triclinic cadmium mercury zinc telluride (CdHg$_{2}$ZnTe$_{4}$) (space group P1) | HSE | theoretical width of the largest electronic gap close to E$_{F}$ 0.745 eV | theoretical energy gap between occupied and unoccupied states 0.745 eV
zinc-blende BePo, (110) facet, thickness t = 8.2 Å | HSE | theoretical lowest direct band-gap energy E$_{dir}$ 2.671 eV
orthorhombic Sc$_{2}$SbBi (space group Pbcm), (010) facet, thickness t = 7.2 Å | r²SCAN | electronic density of states near the Fermi level (within about 0.2 eV) 0.121 states/eV per atom
Hf2NiSi2 (space group C2/m), (010) surface, 7.7 Å film | r²SCAN | theoretical band gap 0.00 eV
tetragonal Hg$_{2}$CuBS$_{4}$ (space group I$\bar{4}$), (100) facet, thickness t = 13.6 Å | HSE | electron affinity χ 5.03 eV
RhBO3 (space group R-3c) | r2SCAN+SOC | theoretical width of the largest electronic gap close to E$_{F}$ 1.554 eV | theoretical energy gap between occupied and unoccupied states 1.554 eV
rhombohedral scandium cadmium tin oxide (Sc$_{2}$CdSnO$_{6}$) (space group R3) | r²SCAN | lattice parameter a 5.418 Å | lattice constant c 14.53 Å
rhombohedral AsP (space group R$\bar{3}$m), two-dimensional crystal, 2-layer | BEEF-vdW | electron affinity χ 4.59 eV
CaZnSbH (space group R3m) | vdW-DF-cx | theoretical width of the largest electronic gap close to E$_{F}$ 0.335 eV | theoretical energy gap between occupied and unoccupied states 0.335 eV
monoclinic Ag$_{5}$Te$_{2}$Se (space group C2/c) | r²SCAN | lattice parameter a 4.639 Å | unit-cell edge length b 13.68 Å | lattice constant c 13.21 Å | mass per unit volume 6.921 g cm⁻³ | average nearest-neighbour interatomic distance 2.659 Å | β (conventional cell) 90.84 °
tetragonal barium chromium oxide (BaCrO$_{4}$) (space group I4$_{1}$/amd) | GGA-PBEsol | total (electronic + ionic) dielectric constant 8.3
orthorhombic barium zinc germanide (Ba$_{4}$Zn$_{3}$Ge) (space group Pmm2), substitutional Sn on the Ge site, 1 of 4 replaced | PET-MAD-S 1.6 (machine-learned potential) | substitution energy E$_{sub}$ -0.23 eV
rhombohedral ruthenium thallium fluoride (RuTlF$_{6}$) (space group R$\bar{3}$) | DFT-LDA | theoretical width of the largest electronic gap close to E$_{F}$ 0.575 eV | theoretical energy gap between occupied and unoccupied states 0.575 eV
M-NbYO$_{4}$, substitutional Sc on the Nb site, 1 of 4 replaced | HSE | lattice parameter a 7.026 Å | unit-cell edge length b 10.96 Å | lattice constant c 5.116 Å | mean distance between the dopant and its 4 nearest neighbours 2.053 Å | atomic volume change ΔΩ/Ω$_{0}$ 1.148 %
monoclinic InGa$_{4}$AsP$_{4}$ (space group C2) | GFN1-xTB (tight binding) | volume per atom 23.2 Å³/atom
cubic yttrium neptunium antimonide (YNp$_{3}$Sb$_{4}$) (space group Pm$\bar{3}$m) | r²SCAN | ΔE$_{f}$ -1.08 eV/atom
orthorhombic calcium palladium germanide (Ca$_{5}$Pd$_{2}$Ge) (space group Fmmm), substitutional Cu on the Pd site, 1 of 8 replaced | r²SCAN | electronic density of states near the Fermi level (within about 0.4 eV) 0.512 states/eV per atom
hexagonal GaTa$_{4}$GeC$_{2}$ (space group P$\bar{6}$m2), substitutional Zr on the Ta site (site 2 of 2), 1 of 16 replaced | HSE | electronic density of states near the Fermi level (within about 0.4 eV) 0.331 states/eV per atom
Zn3Cd3Sn5GeAs12 (space group P1) | r²SCAN | average distance between Sn and its 4 nearest neighbours 2.620 Å
Ga2Te5 (space group I4/m), Na substituting for Te (4-fold site), 1 in 20 | r²SCAN | theoretical width of the largest electronic gap close to E$_{F}$ 1.256 eV | theoretical energy gap between occupied and unoccupied states 0.000 eV [expt.: Ga2Te5 (I4/m): smallest direct gap 1.36 eV (film, optical absorption corrected for scattering)]
hexagonal yttrium gold silicide (YAuSi) (space group P6$_{3}$mc), substitutional La on the Y site, 1 of 8 replaced | WC (remark: doubtful: it includes the strain energy of another functional's geometry) | substitution energy E$_{sub}$ 0.21 eV
trirutile Bi$_{2}$MgO$_{6}$, substitutional Re on the Bi site, 1 of 8 replaced | r²SCAN | net spin magnetization integrated over the cell 0.074 Bohr magnetons | maximum spin magnetic moment on a single atom 0.024 Bohr magnetons
cubic intermetallic Hf$_{2}$CuGa (space group Fm$\bar{3}$m) | SevenNet-l3i5 (machine-learned potential) | ΔE$_{f}$ -0.29 eV/atom
Ba5Nb4O15 (space group P-3m1), Na substituting for Ba (site 3 of 3), 1 in 5 | r²SCAN | lattice parameter a 5.799 Å | lattice constant c 11.85 Å | mean distance between the dopant and its 12 nearest neighbours 3.013 Å | atomic volume change ΔΩ/Ω$_{0}$ -0.124 %